RhPS [P2₁3, No. 198] was studied in r2SCAN+rVV10, where its bulk modulus B_0 equals 179 GPa.
Within PBEsol, Ti₃SiC₂ [P6₃/mmc, No. 194] is found to have a bulk modulus B_0 of 197 GPa. As measured, it has a bulk modulus of 206 GPa (diamond-anvil cell XRD).
Within r2SCAN, Cd₃Se₂S [Cc, No. 9] is found to have a bulk modulus B_0 of 54 GPa.
PbCu₇Sb₈F₄₈ [Fm3̄m, No. 225] was studied in r2SCAN, where its bulk modulus B_0 equals 56 GPa.